DFT results

PET-OMat-S (machine-learned potential) run on CdHgZn2S4 (cadmium mercury zinc sulfide) [I-42m] (remark: without LO-TO splitting) finished: maximum zone-center phonon frequency (no LO-TO splitting) = 297 cm^-1
r2SCAN run on SrRhGe3 (strontium rhodium germanide) [I4mm], pressure: 10 GPa (remark: without LO-TO splitting) finished: maximum zone-center phonon frequency (no LO-TO splitting) = 277 cm^-1
PBEsol run on Ga3PAs2 [Imm2] (remark: without LO-TO splitting) finished: maximum zone-center phonon frequency (no LO-TO splitting) = 354 cm^-1
HSE06 run on InAl3P2Sb2 [Cm], +2% biaxial strain in the (001) plane, other dimensions held (remark: without LO-TO splitting) finished: maximum zone-center phonon frequency (no LO-TO splitting) = 404 cm^-1
r2SCAN run on IrPSe [Pmn2_1] (remark: without LO-TO splitting) finished: maximum zone-center phonon frequency (no LO-TO splitting) = 460 cm^-1
MACE-MPA-0 (machine-learned potential) run on Rh2CuAl5 [Pm] (remark: without LO-TO splitting) finished: maximum zone-center phonon frequency (no LO-TO splitting) = 396 cm^-1
HISS run on intermetallic FeIr2Al3 [P4/mmm] (remark: without LO-TO splitting) finished: maximum zone-center phonon frequency (no LO-TO splitting) = 450 cm^-1
LDA run on In2GaAlP4 (indium gallium aluminum phosphide) [Pm], under uniaxial strain of -3% in the [010] direction (remark: without LO-TO splitting) finished: maximum zone-center phonon frequency (no LO-TO splitting) = 430 cm^-1
HSE06 run on RaMgPH [P3m1] (remark: without LO-TO splitting) finished: maximum zone-center phonon frequency (no LO-TO splitting) = 1020 cm^-1
r2SCAN run on InGa3N3Sb [P3m1] (remark: without LO-TO splitting) finished: maximum zone-center phonon frequency (no LO-TO splitting) = 694 cm^-1
PBEsol run on intermetallic TaNiCuAl [F-43m] (remark: without LO-TO splitting) finished: maximum zone-center phonon frequency (no LO-TO splitting) = 290 cm^-1
r2SCAN run on intermetallic MgScCu2 [Fm-3m], (111) in-plane biaxial strain of -1% (remark: without LO-TO splitting) finished: maximum zone-center phonon frequency (no LO-TO splitting) = 288 cm^-1
PBEsol run on AgCuHgSnS4 [I-4], +1.5% biaxial strain in the (100) plane, other dimensions held (remark: without LO-TO splitting) finished: maximum zone-center phonon frequency (no LO-TO splitting) = 315 cm^-1
vdW-DF2 run on HgZn3SeTe3 [R3m] (remark: without LO-TO splitting) finished: maximum zone-center phonon frequency (no LO-TO splitting) = 185 cm^-1
vdW-DF2 run on mercurous fluoride (HgF) [I4/mmm] (remark: without LO-TO splitting) finished: maximum zone-center phonon frequency (no LO-TO splitting) = 294 cm^-1
r²SCAN+D3(BJ) run on CdSnS3 (cadmium tin sulfide) [R-3], fixed ZnSnS3 cell (remark: without LO-TO splitting) finished: maximum zone-center phonon frequency (no LO-TO splitting) = 368 cm^-1
EAM (force field) run on intermetallic ZrFe4Au [F-43m], (001) in-plane biaxial strain of -0.5% (remark: without LO-TO splitting) finished: maximum zone-center phonon frequency (no LO-TO splitting) = 419 cm^-1
PET-MAD-S 1.6 (machine-learned potential) run on Ge4SSe2Te [P4mm] (remark: without LO-TO splitting) finished: maximum zone-center phonon frequency (no LO-TO splitting) = 260 cm^-1
MACE-MPA-0 (machine-learned potential) run on B19 MoIr [Pmma] (remark: without LO-TO splitting) finished: maximum zone-center phonon frequency (no LO-TO splitting) = 193 cm^-1
r2SCAN run on IrO2 [Pa-3] (remark: without LO-TO splitting) finished: maximum zone-center phonon frequency (no LO-TO splitting) = 694 cm^-1 [experiment: IrO2 (rutile, P42/mnm): highest zone-centre phonon = 752 cm⁻¹ (Raman scattering)]
PBEsol run on ZrFe2Si2 (zirconium iron silicide) [I4/mmm] (remark: without LO-TO splitting) finished: maximum zone-center phonon frequency (no LO-TO splitting) = 467 cm^-1
HSE06 run on intermetallic CaMg [Pm-3m] (remark: without LO-TO splitting) finished: maximum zone-center phonon frequency (no LO-TO splitting) = 201 cm^-1
rVV10 run on HfZr3I8 [R3m] (remark: without LO-TO splitting) finished: maximum zone-center phonon frequency (no LO-TO splitting) = 216 cm^-1
r2SCAN run on CdZn3Se4 (cadmium zinc selenide) [R3m], (11-20) in-plane biaxial strain of -1.2% (remark: without LO-TO splitting) finished: maximum zone-center phonon frequency (no LO-TO splitting) = 241 cm^-1
PBEsol run on tetragonal silver gallium sulfide, +3% equibiaxial strain in (110), other strain components zero (remark: without LO-TO splitting) finished: maximum zone-center phonon frequency (no LO-TO splitting) = 321 cm^-1 [experiment: unstrained AgGaS2 (I-42d): highest zone-centre phonon = 368 cm⁻¹ (a transverse E mode)]
r2SCAN run on Ir4NiSi2 [R-3m], +3% biaxial strain in the (0001) plane (remark: without LO-TO splitting) finished: maximum zone-center phonon frequency (no LO-TO splitting) = 390 cm^-1
rVV10 run on vanadium ditelluride (VTe2) [P-6m2], (0001) in-plane biaxial strain of +1% (remark: without LO-TO splitting) finished: maximum zone-center phonon frequency (no LO-TO splitting) = 268 cm^-1
MACE-MPA-0 (machine-learned potential) run on Ag2HgSiOTe3 [Cm] (remark: without LO-TO splitting) finished: maximum zone-center phonon frequency (no LO-TO splitting) = 876 cm^-1
r2SCAN run on intermetallic BaInGa3 [I-4m2], (001) in-plane biaxial strain of +2% (remark: without LO-TO splitting) finished: maximum zone-center phonon frequency (no LO-TO splitting) = 194 cm^-1
r2SCAN run on bismuth oxyselenide (Bi2O2Se) [I4/mmm], +2.4% [100]/[001] shear strain (remark: without LO-TO splitting) finished: maximum zone-center phonon frequency (no LO-TO splitting) = 436 cm^-1
SevenNet-0 (machine-learned potential) run on Sr4SnPbO8 (strontium tin lead oxide) [C2/m] (remark: without LO-TO splitting) finished: maximum zone-center phonon frequency (no LO-TO splitting) = 650 cm^-1
PET-MAD-S 1.6 (machine-learned potential) run on Ti2VGe6 [C222] (remark: without LO-TO splitting) finished: maximum zone-center phonon frequency (no LO-TO splitting) = 292 cm^-1